First-principles data

As measured, unstrained Li2AuSb (F-43m) has a volume of 16.71 Å³/atom (diffraction).
Task: estimate the PBEsol result for Li2AuSb (F-43m) (+0.8% uniaxial strain along [111]).
Answer: volume 17.3 Å³/atom

Q: What does PBEsol give for RuPd2NiSi2 (P3m1)?
A: The volume is 13.0 Å³/atom.

Task: estimate the GFN1-xTB (tight binding) result for AuCu5Cl6 (R3, No. 146).
Answer: lowest optical phonon at the zone centre (negative if imaginary) 32.27 cm⁻¹

Experiment gives Fe3Al (Fm-3m) a band gap of 0 eV (metallic, no gap).
Q: What does PBE give for D03 Fe3Al?
A: The calculated band gap is 0.00 eV.

Q: What does EAM (force field) give for TiMo (Cmmm) (-0.8% uniaxial strain along [010]) (remark: doubtful: it relaxed to a cell whose proportions differ from the given one's by over 8%)?
A: The energy relative to the unstrained cell is 0.733 meV/atom and the uniaxial stress, positive in tension is -1.773 GPa.

Experimentally, Ni (Fm-3m) has a saturation moment per atom of 0.604 μB (fcc, 0 K).
Task: estimate the rSCAN result for Ni (Fm-3m).
Answer: net moment 0.73 μB/atom

Task: estimate the MACE-MPA-0 (machine-learned potential) result for Ta3Pt3Ge2Si (P-6, No. 174).
Answer: elastic constant C44 101.9 GPa

In experiments on unstrained GaN (F-43m), the highest zone-centre phonon is 552 cm⁻¹.
Task: estimate the SevenNet-0+D3(BJ) (machine-learned potential) result for rock-salt GaN (Fm-3m, No. 225) ((001) plane strained biaxially by -3%) (remark: without LO-TO splitting).
Answer: top optical phonon 357 cm-1

Task: estimate the r2SCAN+rVV10 result for ordered AlSe0.75S0.25 (P3m1, No. 156).
Answer: shear modulus (Hill average) 19.30 GPa, Young's modulus (Hill average) 47.41 GPa, elastic constant C11 104.1 GPa, elastic constant C12 27.72 GPa and elastic constant C13 6.78 GPa

Task: estimate the PET-OMat-S (machine-learned potential) result for TaNbV2N4 (Pm, No. 6).
Answer: lowest optical phonon at the zone centre (negative if imaginary) 143.1 cm⁻¹

Task: estimate the PBE result for TiMoSi4 (Amm2).
Answer: density of states within about 0.2 eV of the Fermi level 0.560 states/eV per atom

Task: estimate the LDA result for B2 MgSc (uniaxially strained by -1% along [110]).
Answer: lowest optical phonon at the zone centre (negative if imaginary) 276.1 cm⁻¹

Q: What does r2SCAN give for YAuAl (F-43m, No. 216)?
A: The lowest optical phonon at the zone centre (negative if imaginary) is 132.3 cm⁻¹.

Task: estimate the PBE+D3(BJ) result for ZnGeN2 (R3m).
Answer: elastic constant C44 67.97 GPa, Poisson's ratio (Hill average) 0.284, longitudinal speed of sound in a polycrystal 6.572 km/s, transverse speed of sound in a polycrystal 3.608 km/s and elastic Debye temperature 525.4 K

Task: estimate the PBEsol result for Sr2RhO2S2 (I4/mmm, No. 139).
Answer: net moment 0.15 μB/atom

Task: estimate the PBE result for Li3As (Fm-3m, No. 225).
Answer: calculated smallest direct gap 2.351 eV